DFT-PBEsol gives SnSi3 (Cm) a crystal density of 3.639 g/cm3, a ⟨dNN⟩ of 2.420 Å, a cell parameter a of 21.11 Å, a unit cell dimension b of 3.962 Å, a c-axis lattice parameter of 7.044 Å and an angle between the a and c axes of the conventional cell of 109.4 deg. DFT-PBEsol predicts that Pd5ZnSe (P4/mmm) has a crystal density of 10.53 g/cm3, a ⟨dNN⟩ of 2.573 Å, a cell parameter a of 3.926 Å, a c-axis lattice parameter of 6.920 Å and a mean distance d_avg of the 12 nearest atoms from the Zn site of 2.743 Å. When Pd5ZnSe (P4/mmm) is measured, a = 3.936, c = 6.913 Å (single crystal, 100 K, single-crystal synchrotron X-ray diffraction). DFT-PBEsol gives Pb2ScVO6 (P4/mmm) a crystal density of 8.111 g/cm3, a ⟨dNN⟩ of 2.077 Å, a cell parameter a of 3.982 Å, a c-axis lattice parameter of 7.829 Å and a mean distance d_avg of the 6 nearest atoms from the Sc site of 2.036 Å. PBE+D3(BJ) predicts that AlB5As6 (P-6m2) has a crystal density of 3.835 g/cm3, a ⟨dNN⟩ of 2.035 Å, a cell parameter a of 3.525 Å, a c-axis lattice parameter of 21.36 Å and a mean distance d_avg of the 3 nearest atoms from the As site of 2.035 Å. DFT-PBEsol predicts that SiGeO4 (Cmmm) has a crystal density of 5.239 g/cm3, a ⟨dNN⟩ of 1.815 Å, a cell parameter a of 6.084 Å, a unit cell dimension b of 6.140 Å, a c-axis lattice parameter of 2.795 Å and a mean distance d_avg of the 6 nearest atoms from the Si site of 1.805 Å. rev-vdW-DF2 gives HgSn2ZnO4 (P4mm) a crystal density of 6.889 g/cm3, a ⟨dNN⟩ of 2.160 Å, a cell parameter a of 3.922 Å, a c-axis lattice parameter of 8.890 Å and a mean distance d_avg of the 4 nearest atoms from the Hg site of 2.298 Å. DFT-PBEsol predicts that PbVN2F2 (Pm) has a crystal density of 6.466 g/cm3, a ⟨dNN⟩ of 1.965 Å, a cell parameter a of 5.083 Å, a unit cell dimension b of 3.156 Å, a c-axis lattice parameter of 5.190 Å and an angle between the a and c axes of the conventional cell of 90.84 deg. DFT-PBEsol gives Ga2PAs (P3m1) a crystal density of 4.775 g/cm3, a ⟨dNN⟩ of 2.382 Å, a cell parameter a of 3.909 Å, a c-axis lattice parameter of 6.448 Å and a mean distance d_avg of the 4 nearest atoms from the Ga site of 2.402 Å. DFT-PBEsol predicts that Na2BiSbO6 (R3) has a crystal density of 6.327 g/cm3, a ⟨dNN⟩ of 2.059 Å, a cell parameter a of 5.595 Å, a c-axis lattice parameter of 13.73 Å and a mean distance d_avg of the 6 nearest atoms from the Sb site of 1.992 Å. DFT-PBE gives LaAuIn (P-62m) a crystal density of 9.652 g/cm3, a ⟨dNN⟩ of 3.036 Å, a cell parameter a of 7.897 Å, a c-axis lattice parameter of 4.307 Å and a mean distance d_avg of the 11 nearest atoms from the La site of 3.386 Å. In the lab, LaAuIn (P-62m) shows a = 7.727, c = 4.315 Å (Fe2P type, X-ray powder diffraction). DFT-PBEsol gives TaNb3Sb4 (Pmm2) a crystal density of 9.480 g/cm3, a ⟨dNN⟩ of 2.775 Å, a cell parameter a of 3.700 Å, a unit cell dimension b of 3.709 Å, a c-axis lattice parameter of 12.09 Å and a mean distance d_avg of the 6 nearest atoms from the Sb site of 2.784 Å. DFT-PBEsol gives TiAlO3 (R-3) a crystal density of 4.298 g/cm3, a ⟨dNN⟩ of 1.889 Å, a cell parameter a of 4.890 Å, a c-axis lattice parameter of 13.75 Å and a d_min(Al–any atom) of 1.860 Å. DFT-PBE gives Hf2Nb2MoC5 (R-3m) a crystal density of 10.04 g/cm3, a ⟨dNN⟩ of 2.250 Å, a cell parameter a of 3.204 Å, a c-axis lattice parameter of 39.01 Å and a mean distance d_avg of the 6 nearest atoms from the Hf site of 2.298 Å. DFT-PBE gives Hf2TiC2N (P3m1) a crystal density of 10.60 g/cm3, a ⟨dNN⟩ of 2.238 Å, a cell parameter a of 3.203 Å, a c-axis lattice parameter of 7.813 Å and a mean distance d_avg of the 6 nearest atoms from the Ti site of 2.217 Å. DFT-r2SCAN gives HfZr2SiO8 (C222) a crystal density of 5.663 g/cm3, a ⟨dNN⟩ of 1.913 Å, a cell parameter a of 5.449 Å, a unit cell dimension b of 10.16 Å, a c-axis lattice parameter of 5.476 Å and a mean distance d_avg of the 6 nearest atoms from the Si site of 1.829 Å. r2SCAN+D3(BJ) gives Ag2Ga2Se3Te (P3m1) a crystal density of 5.635 g/cm3, a ⟨dNN⟩ of 2.505 Å, a cell parameter a of 3.998 Å, a c-axis lattice parameter of 30.65 Å and a mean distance d_avg of the 4 nearest atoms from the Ag site of 2.546 Å. DFT-PBE gives AgAlMn2O6 (P4/mmm) a crystal density of 5.455 g/cm3, a ⟨dNN⟩ of 1.994 Å, a cell parameter a of 3.742 Å, a c-axis lattice parameter of 7.407 Å and a mean distance d_avg of the 6 nearest atoms from the Mn site of 1.889 Å. DFT-PBEsol predicts that La2GaAlS6 (P4/mmm) has a crystal density of 4.677 g/cm3, a ⟨dNN⟩ of 2.508 Å, a cell parameter a of 4.646 Å, a c-axis lattice parameter of 9.322 Å and a mean distance d_avg of the 2 nearest atoms from the S site of 2.326 Å. PBE+D3(BJ) gives AuBiCl4 (Cmmm) a crystal density of 5.269 g/cm3, a ⟨dNN⟩ of 2.680 Å, a cell parameter a of 8.797 Å, a unit cell dimension b of 9.789 Å, a c-axis lattice parameter of 4.009 Å and a mean first-shell distance ⟨R⟩ for the Cl site of 2.692 Å. DFT-PBEsol gives TaSbO5 (Pm) a crystal density of 6.609 g/cm3, a ⟨dNN⟩ of 1.920 Å, a cell parameter a of 3.862 Å, a unit cell dimension b of 3.826 Å, a c-axis lattice parameter of 6.738 Å and an angle between the a and c axes of the conventional cell of 105.0 deg. DFT-r2SCAN predicts that IrRh (P4/mmm) has a crystal density of 17.48 g/cm3 and a ⟨dNN⟩ of 2.704 Å. DFT-r2SCAN gives L12 Au3Cu (+1% [001] uniaxial strain) a crystal density of 16.78 g/cm3, a ⟨dNN⟩ of 2.826 Å, a shortest Cu–neighbor distance in the first coordination shell of 2.826 Å, a maximum first-shell Cu–neighbour separation r_max of 2.846 Å and a mean strain normal to the load axis of -0.419 %. rev-vdW-DF2 gives MoVTi2Se8 (P2/m) a crystal density of 5.880 g/cm3, a ⟨dNN⟩ of 2.529 Å, a cell parameter a of 5.909 Å, a unit cell dimension b of 3.415 Å, a c-axis lattice parameter of 12.24 Å and an angle between the a and c axes of the conventional cell of 90.07 deg. DFT-r2SCAN gives ZrHg3 (Pm-3m) a crystal density of 13.34 g/cm3, a ⟨dNN⟩ of 3.124 Å, a cell parameter a of 4.418 Å and a mean distance d_avg of the 12 nearest atoms from the Zr site of 3.124 Å. In experiments on ZrHg3 (Pm-3m), a = 4.365 Å (ordered Cu3Au type). DFT-PBE predicts that inverse perovskite Sc3AlC has a crystal density of 3.143 g/cm3, a ⟨dNN⟩ of 2.443 Å, a cell parameter a of 4.512 Å and a mean distance d_avg of the 12 nearest atoms from the Al site of 3.191 Å. In the lab, it shows a = 4.48 Å (powder). DFT-PBE gives Sb2Pb2O7 (Fd-3m) (-1% [110] uniaxial strain) a crystal density of 8.030 g/cm3, a ⟨dNN⟩ of 2.124 Å, a shortest Pb–neighbor distance in the first coordination shell of 2.283 Å, a maximum first-shell Pb–neighbour separation r_max of 2.413 Å and a mean strain normal to the load axis of 0.252 %. r2SCAN+rVV10 gives PbGe2C (P3m1) a crystal density of 7.875 g/cm3, a ⟨dNN⟩ of 2.227 Å, a cell parameter a of 3.225 Å, a c-axis lattice parameter of 8.532 Å and a mean first-shell distance ⟨R⟩ for the Pb site of 2.450 Å. DFT-PBE gives LiCu (Pm-3m) a crystal density of 4.553 g/cm3, a ⟨dNN⟩ of 2.556 Å, a cell parameter a of 2.951 Å and a mean distance d_avg of the 8 nearest atoms from the Cu site of 2.556 Å. DFT-PBEsol gives Al3PSb2 (Imm2) a crystal density of 3.782 g/cm3, a ⟨dNN⟩ of 2.475 Å, a cell parameter a of 4.194 Å, a unit cell dimension b of 12.58 Å, a c-axis lattice parameter of 5.917 Å and a mean distance d_avg of the 4 nearest atoms from the Al site of 2.572 Å. DFT-PBEsol gives RuNi3Si8 (Cmmm) a crystal density of 5.160 g/cm3, a ⟨dNN⟩ of 2.344 Å, a cell parameter a of 7.742 Å, a unit cell dimension b of 10.87 Å, a c-axis lattice parameter of 3.838 Å and a mean distance d_avg of the 8 nearest atoms from the Ru site of 2.393 Å. DFT-PBEsol gives PbRu2NbO6 (P4/mmm) a crystal density of 8.670 g/cm3, a ⟨dNN⟩ of 2.073 Å, a cell parameter a of 3.802 Å, a c-axis lattice parameter of 7.924 Å and a mean distance d_avg of the 12 nearest atoms from the Nb site of 2.491 Å. DFT-PBEsol gives Ba2PbWO6 (I4/m) a crystal density of 7.993 g/cm3, a ⟨dNN⟩ of 2.138 Å, a cell parameter a of 6.008 Å, a c-axis lattice parameter of 8.768 Å and a mean distance d_avg of the 6 nearest atoms from the Pb site of 2.462 Å.